Computed values

ordered Mg0.5Zn0.5O (space group P2/m), neutral vacancy on the oxygen sublattice (next to 1 Mg and 5 Zn), 32-atom simulation cell / r2SCAN+D4 / computed maximum bandgap in the neighbourhood of the Fermi energy: 1.911 eV / computed energy gap between occupied and unoccupied states: 1.911 eV; vs observed: Mg0.5Zn0.5O (alloy): band gap = 4.5 eV (film, metastable solid solution)
Ca8Pt5Au (space group I-4), Cd substituting for Ca (3-fold site), 1 in 16 / PBEsol / density of electronic states g(E) within roughly 0.4 eV on either side of the Fermi level: 0.385 states/eV per atom
As2Ga7InSb6 (space group P1), neutral vacancy on the arsenic sublattice (next to 2 Ga and 2 In), pure-element reservoirs, 32-atom supercell / HSE06 (remark: doubtful: it includes the strain energy of another functional's geometry) / defect formation enthalpy ΔHf: 2.8 eV
Mo2TaTi(110) slab (space group P4mm), film thickness 11.1 Å / r2SCAN / γ_surf: 2.6 J/m²
ThZrTiO6 (space group Cm), (010) surface, 3.9 Å film / r2SCAN+rVV10 (remark: doubtful: it includes the strain energy of another functional's geometry) / γ_surf: 1.1 J/m²
Ge3NTi5 (space group P63/mcm), sulfur substituting for nitrogen, sublattice concentration 1/4 / r2SCAN / substitutional energy: 1.1 eV
Ruddlesden-Popper Sr2TiO4 (space group I4/mmm), Ce substituting for Ti, 1 in 5 / PBEsol / computed maximum bandgap in the neighbourhood of the Fermi energy: 2.241 eV / computed energy gap between occupied and unoccupied states: 2.241 eV; vs observed: undoped Sr2TiO4 (I4/mmm): band gap = 3.25 eV (powder, photoelectrochemical photocurrent spectrum)
CaY8 (space group I4/mmm), (110) surface, 15.0 Å film / r2SCAN / γ_surf: 1.1 J/m²
Hf2PtSe10Sn2, arsenic substituting for selenium (site 3 of 10) in a sheet, with 10% arsenic / vdW-DF-C09 / electron work function: 5.7 eV
Ta2W3 (space group R-3m), (11-20) surface, 9.0 Å film / r2SCAN / electron work function: 4.8 eV
Al2CoRh (space group Fm-3m), iron substituting for cobalt, sublattice concentration 1/8 / PBEsol / density of electronic states g(E) within roughly 0.4 eV on either side of the Fermi level: 0.359 states/eV per atom
AsB3N2 (space group R32) / HSE06+D3(BJ) / computed maximum bandgap in the neighbourhood of the Fermi energy: 1.908 eV / computed energy gap between occupied and unoccupied states: 1.908 eV
CuAu-ordered CuInS2 (space group P-4m2), Cr substituting for In, 1 in 8 / PBEsol+SOC / total spin magnetic moment of the cell: 2.936 μ_B / largest local spin magnetic moment μ_spin: 3.012 μ_B / largest single-atom μ_orb (magnitude): 0.036 μ_B
CuMnPt3(110) slab (space group Cmcm), film thickness 7.6 Å / r2SCAN+rVV10 (remark: not the ground state; doubtful: it includes the strain energy of another functional's geometry) / γ_surf: 2.5 J/m²
GePd2Sc2 (space group C2/c) / HSE06 / computed band gap: 0.0 eV
La2O5Te2Zr2 (space group I4/mmm), neutral vacancy on the oxygen sublattice (2-fold site), 33-atom simulation cell / HSE06 / computed maximum bandgap in the neighbourhood of the Fermi energy: 1.678 eV / computed energy gap between occupied and unoccupied states: 1.678 eV